Formula, Symmetry, System, Functional, Remark, Result, measured
In4AlAs2Sb3, R3m, -, GGA-PBE, -, theoretical bandgap energy 0.00 eV, -
CoCl2, -, "sheet, uniaxial strain ε_xx = +1.5%, x ∥ shortest lattice vector", r²SCAN, without LO-TO splitting, top zone-centre optical mode 263 cm^-1, -
Ca3ZnO4, P-6m2, -, MACE-MPA-0 (machine-learned potential), -, formation energy per atom -2.59 eV per atom, -
VWMo2Si8, I-4m2, -, GGA-PBE, "doubtful: the average over energy may be far from the value at the Fermi level itself, and can even change the other way", electronic density of states near the Fermi level (within about 0.4 eV) 0.263 states/eV per atom, -
fluorite-type CoSi2, Fm-3m, -, rSCAN, -, electronic density of states near the Fermi level (within about 0.2 eV) 0.320 states/eV per atom; Fermi velocity averaged over the Fermi surface 7.988 10⁵ m/s, -
Mo4S5Se3, Pm, -0.8% biaxial strain in the (001) plane, DFT-LDA, -, theoretical lowest direct band-gap energy E_dir 1.212 eV, -
In4TeSe2S, -, sheet, HSE06@PBE, -, theoretical lowest direct band-gap energy E_dir 1.985 eV, -
BaEu3O4, Pm-3m, -, r²SCAN, -, net magnetic moment μ 2.62 μB/atom, -
K2AgSbS4, Fddd, -, revPBE, -, volume per atom 32.8 Å3/atom, K2AgSbS4 (Pnn2): volume = 27.04 Å³/atom (diffraction)
Sr2VSnS6, P-3m1, at 6 GPa, LAK, -, net magnetic moment μ 0.10 μB/atom, -
LaYNb2O8, P2, -, GGA-PBEsol, -, theoretical bandgap energy 3.36 eV, -
ordered Ga0.2In0.8As, Cm, -, PET-OMAD-S (machine-learned potential), -, frequency of the lowest Γ-point optical mode (negative values denote imaginary frequencies) 46.06 cm^-1, -